First-principles data

At the PBEsol+D3(BJ) level, KLiTlAs (#160) shows an electron band mass of 0.29 m₀. According to PBEsol+U, Rb$_2$NbSeCl$_5$ (#107) (remark: doubtful) has a hole conductivity effective mass (directional harmonic mean) of 1.526 m₀. At the r2SCAN+D3(BJ) level, TaS2 (Pa-3) shows an E$_f$ of -0.8 eV/atom. In experiments on TaS2 (phase not stated), the formation enthalpy is -354 kJ/mol (298.15 K). According to GAM, GeIn2S2Te2 (Pmm2) (at 0.5 GPa) has a mean density of states in a window of roughly ±0.4 eV centred on E$_F$ of 0.290 states/eV per atom. At the BEEF-vdW level, Co$_5$Si (#65) shows an atomic volume of 11 Å^3/atom. According to LDA, β-O (R-3m) (-1% biaxial strain in the (0001) plane) (remark: doubtful) has a hole conductivity effective mass (directional harmonic mean) of 3.018 m₀. At the HSE06 level, TiCo (#221) (under uniaxial strain of -1.2% in the [111] direction) shows a calculated band gap E$_g$ of 0.0 eV. In experiments on unstrained TiCo (Pm-3m), the band gap is 0 eV (a metal, no gap). According to PBEsol, YTiBr$_6$ (#225) has a net magnetic moment μ of 0.1 μB/atom. At the r2SCAN level, B2 TiRu shows a mean density of states in a window of roughly ±0.2 eV centred on E$_F$ of 0.232 states/eV per atom and a Fermi velocity averaged over the Fermi surface of 6.952 10⁵ m/s. According to PBEsol, ordered Hg$_{0.2}$Cd$_{0.8}$S$_{0.6}$Se$_{0.4}$ (#44) (lattice parameters set to HgZn$_4$S$_3$Se$_2$ values) has a calculated min. direct gap of 0.729 eV. At the r2SCAN+SOC level, MgTiRh4Zn2 (I-4m2) shows a mean density of states in a window of roughly ±0.4 eV centred on E$_F$ of 0.385 states/eV per atom. At the PBEsol level, ScWN3 (Pmc21) shows a theoretical density of 7.677 g/cc, a mean distance to the closest neighbouring atom of 1.915 Å, a lattice constant a of 3.487 Å, a unit-cell edge length b of 5.775 Å, a length of lattice vector c of 5.818 Å and a mean distance d$_{avg}$ of the 8 nearest atoms from the Sc site of 2.384 Å. At the PET-OMAD-S (machine-learned potential) level, InGa4AlN6 (P3) (-1% uniaxial strain along [0001]) shows an elastic strain energy of 1.085 meV per atom and a σ$_{uniaxial}$ (tensile > 0) of -2.945 GPa. At the r2SCAN level, Mg$_2$AgO$_6$I (#146) (R3 ordering, 62% unlike pairs) shows a calculated band gap E$_g$ of 0.0 eV. At the DD-RSH-CAM level, orthorhombic In$_2$W$_3$O$_{12}$ (+3% biaxial (001) strain at constant perpendicular cell length) shows a calculated min. direct gap of 8.297 eV. According to EAM (force field), Au3Cu (Pm-3m) (-2% biaxial strain in the (110) plane) has an atomic volume of 15 Å^3/atom. As measured, unstrained Au3Cu (Pm-3m) has a volume of 17.07 Å³/atom (diffraction). According to optB86b-vdW, Cu$_3$Li (#221) has an E$_f$ of 0.0 eV/atom. At the PBEsol level, BaAg$_2$GaSe$_4$ (#121) shows an atomic volume of 25 Å^3/atom. At the vdW-DF3-opt2 level, RhGa$_2$ (#123) shows an atomic volume of 17 Å^3/atom. According to PBEsol, FeB$_2$ (#191) (lattice parameters set to TaB$_2$ values) has a mean density of states in a window of roughly ±0.2 eV centred on E$_F$ of 0.620 states/eV per atom, a Fermi velocity averaged over the Fermi surface of 3.264 10⁵ m/s, a degree of spin polarisation around E$_F$ of -4.60 %, a VRH shear modulus G of 44.47 GPa, a polycrystalline Young's modulus (Hill) of 115.8 GPa and a C$_{11}$ of 321.4 GPa. At the DD-PBE0 level, Sr2C3 (Pnnm) shows a calculated min. direct gap of 2.530 eV. At the r2SCAN+D3(BJ)-ATM level, C$_{12}$H$_{16}$CdN$_2$O$_8$ (#12) shows a calculated band gap E$_g$ of 3.7 eV. According to PBEsol+D3, LaAgGa$_2$Al (#119) has an E$_f$ of -0.6 eV/atom. According to MS2, PdSeBr (#12) has a hole conductivity effective mass (directional harmonic mean) of 1.556 m₀. At the PBEsol level, Ti$_2$SiC MAX phase shows an atomic volume of 13 Å^3/atom. At the BEEF-vdW level, C$_5$RuSe$_5$ (#15) (at 2 GPa) shows a hole conductivity effective mass (directional harmonic mean) of 0.966 m₀. According to PBEsol, Y$_2$Pt$_2$Ga$_3$ (#12) has a mean density of states in a window of roughly ±0.2 eV centred on E$_F$ of 0.602 states/eV per atom. At the PBEsol level, TiHf$_2$TaSi$_4$ (#47) (under uniaxial strain of -0.75% in the [100] direction) shows an atomic volume of 16 Å^3/atom. According to LDA, V$_2$AuAl (#139) (remark: doubtful) has a Fermi velocity averaged over the Fermi surface of 3.301 10⁵ m/s. At the r2SCAN level, NbWCo$_6$ (#164) (remark: doubtful: it includes the strain energy of another functional's geometry) shows an E$_f$ of 0.0 eV/atom. According to MEAM (force field), MnFe$_4$Ni$_{15}$ (#123) has a VRH shear modulus G of 89.40 GPa, a polycrystalline Young's modulus (Hill) of 230.7 GPa, a C$_{11}$ of 274.9 GPa, a C$_{12}$ of 136.8 GPa, a C$_{13}$ of 137.1 GPa and a C$_{33}$ of 276.3 GPa. According to PBEsol, Al5GaAs5Se (P1) has an E$_f$ of -0.3 eV/atom.